DFT results

In2Ga3Al3N8 [Cm] (+0.5% uniaxial strain along [001]) was studied in GGA-PBE, where its calculated minimum vertical band gap equals 1.262 eV.

Within PBE+rVV10L, Re₂Mo₂S₇Se [P3m1] (remark: doubtful: it includes the strain energy of another functional's geometry) is found to have a formation enthalpy of -0.61 eV atom⁻¹.

rock-salt ZrN [Fm-3m] was studied in GGA-PBEsol, where its a-axis length equals 4.554 Å, its theoretical density equals 7.403 g cm⁻³, its mean nearest-neighbor separation equals 2.277 Å, its shortest Zr–X distance (X in the first shell) equals 2.277 Å and its distance from Zr to its farthest first-shell neighbor equals 2.277 Å. In the lab, it shows a = 4.57 Å (face-centred cubic, powder, X-ray diffraction) and a density of 7.32 g/cm³ (cubic, 293 K).

Within PBE+D3(BJ), VW₃S₇Se [P3m1] (+2% biaxial strain in the (0001) plane, other dimensions held) is found to have a magnetic moment of 0.06 μB per atom.

KO3Cl phase II [R3m] (on the lattice of KO3Br) was studied in HSE06@PBE, where its calculated minimum vertical band gap equals 6.840 eV. Experimentally, unstrained KO3Cl (P21/m) has a band gap of 8.0 eV (reflection and photoemission yield spectra).

Within GGA-PBE, Al₂Sc₃N₅ [R-3m] (+2% biaxial strain in the (11-20) plane) is found to have a calculated minimum vertical band gap of 1.102 eV.

GeTi₂O₆ [C2] was studied in MACE-MPA-0+D3(BJ) (machine-learned potential), where its lowest zone-center optical phonon frequency (negative if imaginary) equals 91.80 cm^-1.

Within PET-MAD-S 1.6+D3(BJ) (machine-learned potential), beta-bismuth(I) iodide [C2/m] (+2.4% biaxial strain in the (100) plane) is found to have a cell volume per atom of 41.8 Å³ per atom. As measured, unstrained BiI (C2/m) has a volume of 39.78 Å³/atom (diffraction).

Within GGA-PBEsol, CuSrSb [P6₃/mmc] (+3% biaxial strain in the (0001) plane, other dimensions held) is found to have an electronic DOS in a window of about ±0.2 eV centered on the Fermi energy of 0.042 states/eV per atom and an energy relative to the unstrained structure of 20.65 meV per atom.

Within MACE-MPA-0 (machine-learned potential), InSbO4 [P3121] is found to have a formation enthalpy of -1.39 eV atom⁻¹.

SnTiCa₂O₆ [P4/mmm] was studied in r²SCAN (remark: doubtful), where its electron effective mass m* equals 1.98 m0.

WSe2 [P63/mmc] (on the lattice of WS2) was studied in PBE+D3(BJ), where its harmonic average of the effective mass of holes over crystal directions equals 0.736 m0, its Hill-averaged shear modulus GH equals 87.18 GPa, its VRH Young's modulus equals 212.7 GPa, its single-crystal elastic constant C11 equals 295.4 GPa and its single-crystal elastic constant C12 equals 65.09 GPa. In experiments on WSe2 (P63/mmc), the Young's modulus is 258.6 GPa (monolayer). In experiments on WSe2 (single layer, P63/mmc), the hole mass is 0.54 m_e (monolayer, film, ARPES).